Ti2MoAl (P4/mmm, No. 123) by MACE-MPA-0 (machine-learned potential) (remark: without LO-TO splitting) → top optical phonon 268 cm⁻¹
NbIr2Co (Amm2) by PBEsol (remark: without LO-TO splitting) → top optical phonon 246 cm⁻¹
InHfZr2N4 (P2/m, No. 10) by SevenNet-l3i5 (machine-learned potential) (remark: without LO-TO splitting) → top optical phonon 451 cm⁻¹
Ce2FeNiN (P4/mmm, No. 123) by MACE-MPA-0 (machine-learned potential) (remark: without LO-TO splitting) → top optical phonon 688 cm⁻¹
CaGeS2O8 (R-3m) by MACE-MPA-0 (machine-learned potential) (remark: without LO-TO splitting) → top optical phonon 1087 cm⁻¹
CO2 (P42/mnm), at 3 GPa by HSE06+D3 (remark: without LO-TO splitting) → top optical phonon 2440 cm⁻¹ [experiment: CO2 (alpha-CO2 (cubic), Pa-3): highest zone-centre phonon = 2344 cm⁻¹ (film, 65 K, infrared transmission spectroscopy)]
C10H24N2NiO6 (C2, No. 5), under 2 GPa pressure by rVV10 (remark: without LO-TO splitting) → top optical phonon 3412 cm⁻¹
AlSe, sheet, +2% biaxial strain in its plane by PBEsol (remark: without LO-TO splitting) → top optical phonon 448 cm⁻¹